| compound | symmetry | system | theory | remark | result | expt. |
|---|---|---|---|---|---|---|
| CuW5 | No. 65 | - | DFT-r2SCAN | - | calculated band gap Eg 0.0 eV | - |
| ZnCd2SeTe2 | No. 36 | - | PET-MAD-S 1.6 (machine-learned potential) | - | isotropic shear modulus μ (Hill approximation) 16.75 GPa; aggregate Young's modulus Y (VRH) 44.54 GPa; isotropic Poisson ratio (VRH) 0.330; polycrystalline longitudinal sound velocity 3.416 km/s; speed of sound (shear waves, polycrystal) 1.721 km/s; Debye temperature from elastic constants 183.8 K | - |
| InAl2Y6Mg3 | No. 71 | - | HSEsol | - | calculated band gap Eg 0.0 eV | - |
| BeNaAs | No. 187 | - | HISS | - | calculated Eg (direct) 2.350 eV | - |
| CdHg4SeTe4 | R3m | - | DFT-PBEsol | - | ΔHf -0.2 eV/atom | - |
| CuPtSc | No. 107 | - | AM05 | - | D(E) averaged from about 0.2 eV below to about 0.2 eV above EF 0.530 states/eV per atom; avg. Fermi velocity vF 4.359 10⁵ m/s | - |
| In2AlY3O9 | No. 9 | - | DFT-r2SCAN | doubtful | harmonic average of the effective mass of holes over crystal directions 2.596 m0 | - |
| D1a Ni4W | - | - | r²SCAN+rVV10 | - | ΔHf -0.1 eV/atom | - |
| chalcopyrite-type CuPN2 | - | uniaxial strain ε = +2.4% along [001] | PET-OMat-S (machine-learned potential) | - | mean phonon thermal conductivity κph at a temperature of 300 K 11.09 W m⁻¹ K⁻¹; κ_lat ⊥ c at 300 K 9.399 W m⁻¹ K⁻¹; lattice thermal conductivity in the c direction at 300 K 14.47 W m⁻¹ K⁻¹; mean phonon thermal conductivity κph at 300 K, excluding phonon-isotope scattering 11.13 W m⁻¹ K⁻¹ | - |
| RhRu2LaB2 | No. 65 | at the lattice parameters of YRu2RhB2 | DFT-r2SCAN | - | resistivity ρ at 300 K 23 μΩ-cm | - |
| lanthanum copper oxytelluride | No. 129 | - | DFT-r2SCAN | - | average volume per atom 20 A^3/atom | - |
| WRbCs2F6 | No. 225 | - | r²SCAN+D3(BJ)+SOC | - | ΔHf -2.6 eV/atom | - |
| BaSrAgBi | F-43m | - | BLYP | without LO-TO splitting | highest optical phonon frequency at Γ 87 cm⁻¹ | - |
| triclinic CaGe2O5 | - | - | SevenNet-l3i5+D3(BJ) (machine-learned potential) | - | average volume per atom 12 A^3/atom | volume = 11.35 Å³/atom (diffraction) |
| B2NP | P-4m2 | - | DFT-r2SCAN | - | a 2.902 Å; c lattice constant 4.136 Å; D_calc 3.175 g/cc; mean distance to the closest neighbouring atom 1.738 Å; shortest B–neighbor distance in the first coordination shell 1.688 Å; maximum first-shell bond length around boron 1.886 Å | - |
| bismuth tellurobromide | No. 11 | - | HSE06+D3 | - | a 7.336 Å; unit-cell parameter b 4.281 Å; c lattice constant 7.501 Å; D_calc 6.283 g/cc; mean distance to the closest neighbouring atom 3.033 Å; cell angle beta (conventional cell) 110.9 degrees | BiTeBr (P3m1): density = 6.65 g/cm³ |
| SnNiP | No. 216 | - | SOGGA11 | without LO-TO splitting | highest optical phonon frequency at Γ 179 cm⁻¹ | - |
| ZnCd2Mg2Se5 | No. 119 | - | DFT-PBEsol | - | ΔHf -0.8 eV/atom | - |
| MgPb3Se3Te | R3m | - | DFT-HSE06 | - | ΔHf -0.6 eV/atom | - |
| ZrRb2Cl2I4 | No. 12 | +1.5% biaxial strain parallel to (001) | DFT-HSE06 | without LO-TO splitting | highest optical phonon frequency at Γ 304 cm⁻¹ | - |
| BaSrMg4Ag6 | P6/mmm | +4.5% biaxial strain in the (10-10) plane, other dimensions held | DFT-HSE06 | - | calculated band gap Eg 0.0 eV | - |
| YCuTeS | Cm | - | PET-MAD-S 1.6 (machine-learned potential) | - | speed of sound (shear waves, polycrystal) 2.380 km/s; Debye temperature from elastic constants 274.1 K | - |
| B4AsP3 | No. 8 | - | MS-B86bl | doubtful | electron effective mass 0.31 m0 | - |
| sodium hexafluorotitanate | No. 162 | - | RPA@r²SCAN | - | ΔHf -3.3 eV/atom | - |